Simulation summary

PBEsol gives orthorhombic zinc tin nitride in Pna2_1 (remark: doubtful: the gap is so narrow that the bands may be crossed or inverted) a calculated smallest direct gap of 0.078 eV.

LDA predicts that In5AlP4As2 in Cm has a calculated smallest direct gap of 0.473 eV.

LDA (VWN) predicts that InAl3O6 in R-3 (at the lattice parameters of GaAl3O6) has a calculated smallest direct gap of 4.845 eV.

Experimentally, unstrained YNbO4 (monoclinic fergusonite, C2/c) has a band gap of 4.55 eV (powder, UV-vis diffuse reflectance). HSE06@PBE gives fergusonite YNbO4 in C2/c (+1.5% uniaxial strain along [001]) a calculated smallest direct gap of 5.781 eV.

r2SCAN predicts that Pb6S3SeTe2 in C2/m has a calculated smallest direct gap of 0.838 eV.

B3PW91 gives ScInN2 in Pmn21 (+1.6% uniaxial strain along [001]) a calculated smallest direct gap of 2.855 eV.

Experiment gives unstrained NiAs2 (β, rammelsbergite, marcasite type, Pnnm) a band gap of 0.05 eV (ceramic, thermal gap, approximate, from data at 400-500 K, resistivity vs temperature). r²SCANh gives nickel diarsenide in C2/c ([001] axis strained uniaxially by +1%) (remark: doubtful: the k-points may have missed a band edge, or a crossing of bands) a calculated smallest direct gap of 1.339 eV.

When unstrained InS (β, orthorhombic) is measured, the smallest direct gap is 2.58 eV. rev-vdW-DF2 predicts that indium monosulfide in C2/m (-0.5% (001) biaxial strain) has a calculated smallest direct gap of 1.412 eV.

PBE predicts that NaPt2S3 in R-3m has a calculated smallest direct gap of 1.059 eV.

PBEsol gives KYS2 in R-3m ([11-20] axis strained uniaxially by +0.5%) a calculated smallest direct gap of 2.882 eV.

HSE03 predicts that an isolated sheet of HfPtS4 has a calculated smallest direct gap of 1.925 eV.

In experiments on unstrained MgF2 (P42/mnm), the optical gap is 11.8 eV (single crystal, approximate one-photon absorption edge). GW (G₀W₀@PBE) gives rutile magnesium fluoride in P4_2/mnm (-2.4% (001) biaxial strain) a calculated smallest direct gap of 11.56 eV.

PBE0@PBE predicts that Na2TaNbO6 in P4/mmm has a calculated smallest direct gap of 4.642 eV.

In the lab, unstrained ZrS3 (ZrSe3 type, P21/m) shows a smallest direct gap of 2.57 eV (single crystal, E perpendicular to b, optical absorption). rVV10 gives zirconium trisulfide in P2_1/m ((001) biaxial strain, ε_∥ = +2%, ε_⊥ = 0) a calculated smallest direct gap of 1.310 eV.

GW (G₀W₀@PBE) predicts that InAl2AsP2 in Cm has a calculated smallest direct gap of 2.304 eV.

HSE06 predicts that Hf2TiSiO8 in I-4m2 has a calculated smallest direct gap of 5.681 eV.

PBE predicts that ScAl2N3 in Cm has a calculated smallest direct gap of 3.508 eV.

PBE gives Cd4Se3S in P-43m (-0.5% biaxial strain in the (001) plane) a calculated smallest direct gap of 0.588 eV.

HSE06@PBE gives HgCdS2 in P3m1 a calculated smallest direct gap of 1.143 eV.

r²SCAN+D3(BJ) gives GeSi3O8 in P2/m (-1.2% uniaxial strain along [100]) a calculated smallest direct gap of 4.224 eV.

LDA predicts that GaB3N2As2 in Pmm2 (at the lattice parameters of GaB3N2P2) has a calculated smallest direct gap of 1.098 eV.

PBE0@PBE gives SnWO5 in Cm (at a pressure of 10 GPa) a calculated smallest direct gap of 4.562 eV.

PBE0 predicts that Al2AsSb in R3m (-1% (11-20) biaxial strain) has a calculated smallest direct gap of 1.705 eV.

When Sr2CaWO6 (double perovskite, P21/c) is measured, the band gap is 3.51 eV (powder, optical gap quoted from earlier work). PBE0@PBE predicts that Sr2CaWO6 in Fm-3m has a calculated smallest direct gap of 5.377 eV.